r2SCAN+U gives monoclinic NiSiO3 (nickel metasilicate) (C2/c) a bulk modulus K of 125 GPa.
r2SCAN meta-GGA predicts that 1T-palladium disulfide has a bulk modulus K of 31 GPa.
r2SCAN+rVV10 predicts that trigonal InSiSe3 (P-31m) has a bulk modulus K of 33 GPa.
r2SCAN+rVV10 predicts that tetragonal PbTiO3 (P4mm) has a bulk modulus K of 90 GPa. As measured, it has a bulk modulus of 81.56 GPa.
r2SCAN meta-GGA predicts that LiSrVO4 (I-4) has a bulk modulus K of 64 GPa.
DFT (PBEsol) predicts that tetragonal Ru4Pd2Ag7Zn2Ge2Si (P4/mmm) has a bulk modulus K of 161 GPa.
r2SCAN meta-GGA predicts that orthorhombic Ca2PO3N (Pnma) has a bulk modulus K of 100 GPa.
r2SCAN meta-GGA predicts that CdV4O11 (C2/m) has a bulk modulus K of 90 GPa.
r2SCAN+rVV10 predicts that CsYO2 (R-3m) has a bulk modulus K of 90 GPa.
r2SCAN meta-GGA gives hexagonal CoGe (cobalt monogermanide) (P6/mmm) a bulk modulus K of 179 GPa.
r2SCAN meta-GGA predicts that zircon-type LuVO4 (I41/amd) has a bulk modulus K of 151 GPa. In the lab, it shows a bulk modulus of 147 GPa (powder, high-pressure X-ray diffraction in methanol-ethanol).
r2SCAN meta-GGA gives AlWSi2ON4F (R3m) a bulk modulus K of 92 GPa.
r2SCAN+U predicts that monoclinic TiV2O7 (C2) has a bulk modulus K of 53 GPa.
r2SCAN meta-GGA predicts that monoclinic Pd3PtI4Br4 (P21) has a bulk modulus K of 7 GPa.
r2SCAN+rVV10 gives CdSnI6 (R3) a bulk modulus K of 14 GPa.
r2SCAN meta-GGA predicts that cubic NaSiC2 (F-43m) has a bulk modulus K of 81 GPa.
r2SCAN meta-GGA predicts that trigonal Rb2Au5In8 (P-3m1) has a bulk modulus K of 34 GPa.
r2SCAN+U predicts that orthorhombic Ti2O3 (titanium(III) oxide) (Ibca) has a bulk modulus K of 198 GPa. In experiments on Ti2O3 (α-Al2O3 type, R-3c), the bulk modulus is 206.44 GPa (296 K, isothermal, Hill average of single-crystal constants, ultrasonic pulse).
DFT (PBEsol) predicts that Heusler ScPt2In has a bulk modulus K of 162 GPa.
r2SCAN meta-GGA gives tetragonal YCoN (P42/mmc) a bulk modulus K of 153 GPa.
DFT (PBEsol) predicts that orthorhombic MgNbCoB6 (Pmma) has a bulk modulus K of 235 GPa.
r2SCAN meta-GGA predicts that orthorhombic CaRuIr (Imma) has a bulk modulus K of 152 GPa.
r2SCAN+rVV10 predicts that BiGeTe3 (P-31m) has a bulk modulus K of 24 GPa.
r2SCAN+U gives SnW2O8 (C2/c) a bulk modulus K of 88 GPa.
r2SCAN meta-GGA predicts that orthorhombic PaRhGe (Pnma) has a bulk modulus K of 144 GPa.
r2SCAN meta-GGA gives tetragonal Cd3Ga2Si2P4S4 (P-4) a bulk modulus K of 52 GPa.
r2SCAN+rVV10 predicts that B4O3N2 (P21/m) has a bulk modulus K of 96 GPa.
r2SCAN+rVV10 gives triclinic Pb2Se11 (P1) a bulk modulus K of 17 GPa.
DFT (PBEsol) gives Sc4Ir8GaAl2Sn (P4/mmm) a bulk modulus K of 210 GPa.
r2SCAN+rVV10 predicts that monoclinic Mo4Te5Se3 (Cm) has a bulk modulus K of 40 GPa.
r2SCAN+rVV10 gives tetragonal GeTe3 (P4/mmm) a bulk modulus K of 55 GPa.
r2SCAN meta-GGA gives Y3Ga3Al2O12 (Ia-3d) a bulk modulus K of 180 GPa.